First-principles data

When NbTaScYO8 (P2, no. 3) is calculated with HSE, the calculated band gap is 5.31 eV.
We ran r²SCAN on CsNiCl3 (caesium nickel chloride) (P6_3/mmc, no. 194) (+2.4% strain along [0001], no Poisson relaxation) and found that its calculated band gap is 2.31 eV. Experiment gives unstrained CsNiCl3 (P63/mmc) an optical gap of 3.51 eV (powder, diffuse reflectance).
We ran optB86b-vdW on NiMnBr4 (P4/nbm, no. 125) and found that its calculated band gap is 0.00 eV.
We ran PBE0+D3(BJ) on Y3In2Al2GaN8 (Cm) and found that its calculated band gap is 3.04 eV.